Ir1 O4 W1 (Cmmm, #65), +0.5% biaxial strain parallel to (100); r²SCAN; lattice constant a: 6.535 Å; lattice constant b: 6.739 Å; lattice constant c: 3.058 Å; density: 10.85 g/cm³; mean distance to the nearest neighbour: 1.974 Å; shortest distance from W to its first shell of neighbours: 1.922 Å
Ba1 Cd1 F1 Sb1 (P4/nmm, #129); SevenNet-0 (machine-learned potential); volume: 26.6 Å³ per atom; vs experimental value: volume 25.53 Å³/atom (200 K, diffraction)
Ba3 Nb2 O9 Sr1 (P-3m1, #164); GGA-PBEsol (remark: doubtful); hole mass (harmonic mean over directions): 1.796 m_e
Co1 Ge1 Mn1 (P-62m, #189); GGA-PBEsol; transverse speed of sound in a polycrystal: 2.755 km/s; elastic Debye temperature: 397.1 K
Co3 Ga1 Mg2 (R-3m, #166); r²SCAN; volume: 13.9 Å³ per atom
CaSn2Bi2 (P63/mmc); GGA-PBEsol; volume: 36.3 Å³ per atom
B2 PuSe; LDA; elastic constant C12: 67.48 GPa; elastic constant C44: 51.93 GPa; largest spin moment on one atom: 5.439 μB; Poisson's ratio (Hill average): 0.286; longitudinal speed of sound in a polycrystal: 3.516 km/s; transverse speed of sound in a polycrystal: 1.926 km/s
Mg5 Ta3 Zr1 (C2/c, #15); GGA-PBEsol; density of states within about 0.4 eV of the Fermi level: 0.602 states/eV per atom; energy relative to the Imm2 order: -0.175 meV/atom
Al1 Au1 Sc1 (P-62c, #190), +0.8% biaxial strain parallel to (10-10); r²SCAN (remark: doubtful: the k-mesh, or the interpolation on it, may be too coarse); energy relative to the unstrained cell: 1.336 meV/atom
Co8 Cr1 (I4/mmm, #139), +2.4% [100] uniaxial strain; SevenNet-0 (machine-learned potential); energy relative to the unstrained cell: 2.417 meV/atom; uniaxial stress, positive in tension: 2.989 GPa
ordered Sc0.6Ga0.4N (I-4m2, #119); GGA-PBEsol (remark: without LO-TO splitting); highest zone-center phonon: 701 cm⁻¹
Ag1 Pd1 Sr2 (P2_1/m, #11); MACE-MPA-0 (machine-learned potential); shear modulus (Hill average): 16.41 GPa; Young's modulus (Hill average): 41.88 GPa; Poisson's ratio (Hill average): 0.276; longitudinal speed of sound in a polycrystal: 3.143 km/s; transverse speed of sound in a polycrystal: 1.748 km/s; elastic Debye temperature: 186.3 K
HfZr2Pt2NiAl3 (Cm); r²SCAN; volume: 17.0 Å³ per atom
Au1 In1 S2 (Pna2_1, #33); GGA-PBEsol (remark: doubtful: two programs disagree under PBEsol); extinction coefficient at 589 nm: 0.415
pyrochlore Lu2Pt2O7, -3.6% biaxial strain parallel to (111); mTASK; median energy of the optical transitions: 6.470 eV
Al1 Fe1 (Pm-3m, #221), [001]–[110] shear strain: +1.5%; r2SCAN+SOC; density of states within about 0.2 eV of the Fermi level: 1.050 states/eV per atom; largest spin moment on one atom: 0.888 μB; largest orbital moment on one atom, in size: 0.046 μB; vs experimental value: unstrained Al1 Fe1 (Pm-3m): ordered moment 0 μB (for Fe)
Al1 Co3 Ru1 Ti3 (C222_1, #20), [100]–[010] shear strain: +4.5%; GGA-PBEsol; mean distance to the nearest neighbour: 2.480 Å; shortest distance from Co to its first shell of neighbours: 2.447 Å; longest distance from Co to its first shell of neighbours: 3.005 Å
Hf3Pt2NiSi3 (Imm2); SCAN; computed band gap: 1.01 eV
As3 Na1 Zn4 (R-3m, #166), +0.8% [11-20] uniaxial strain; HSE; computed smallest direct gap: 0.762 eV; energy relative to the unstrained cell: 0.449 meV/atom; uniaxial stress, positive in tension: 0.822 GPa
ordered GeS0.2Te0.8 (R-3m, #166); HSE (remark: doubtful: it includes the strain energy of another functional's geometry); formation energy: -0.02 eV per atom
C28H18N2O2 (P21/c); r2SCAN+D3(BJ); computed smallest direct gap: 0.615 eV; vs experimental value: C28H18N2O2 (P21/c): optical gap 1.7 eV (film, UV-vis absorption edge)
Ag1 Au1 Ga6 Ti8 (I4/mmm, #139); r²SCAN; volume: 15.7 Å³ per atom
C2 Cu1 K1 N2 (R-3m, #166); GGA-PBEsol (remark: doubtful: two programs disagree under PBEsol); volume: 22.2 Å³ per atom
Pu1 Ru1 (Pm-3m, #221), +2.4% [110] uniaxial strain; GGA-PBEsol (remark: doubtful); density of states within about 0.2 eV of the Fermi level: 2.439 states/eV per atom; mean Fermi velocity: 1.696 10⁵ m/s; spin polarisation near the Fermi level: 79.86 %; largest spin moment on one atom: 4.421 μB; energy relative to the unstrained cell: 0.132 meV/atom; uniaxial stress, positive in tension: 0.478 GPa